| crystal | symmetry | case | theory | remark | result | lab value |
|---|---|---|---|---|---|---|
| wurtzite AlSb | P63mc, no. 186 | -1.5% (0001) biaxial strain | r2SCAN | without LO-TO splitting | highest zone-center phonon frequency 330 cm⁻¹ | unstrained AlSb (F-43m): highest zone-centre phonon = 319 cm⁻¹ (infrared reststrahlen reflectivity) |
| rhombohedral Pt4Hg | R-3m, no. 166 | - | PET-OMAD-S (machine-learned potential) | - | formation energy 0.1 eV per atom | - |
| MgV2O6 | C2/m | -0.8% biaxial strain in the (010) plane | r2SCAN | - | lowest optical phonon at the zone centre (negative if imaginary) 110.4 cm⁻¹ | - |
| monoclinic YRhC2 | C2, no. 5 | - | r2SCAN | - | density of states within about 0.4 eV of the Fermi level 0.203 states/eV per atom | - |
| tetragonal AlNb4 | I4/m, no. 87 | - | PET-MAD-S 1.6 (machine-learned potential) | - | formation energy -0.1 eV per atom | - |
| trigonal MgHgMo2N4 | P-3m1, no. 164 | - | WC | - | density of states within about 0.2 eV of the Fermi level 0.383 states/eV per atom | - |
| orthorhombic KScTi2O6 | Imm2, no. 44 | - | PBEsol | without LO-TO splitting | highest zone-center phonon frequency 793 cm⁻¹ | - |
| LaAg2Al2 | I4/mmm | - | PBEsol | - | bulk modulus 84 GPa | - |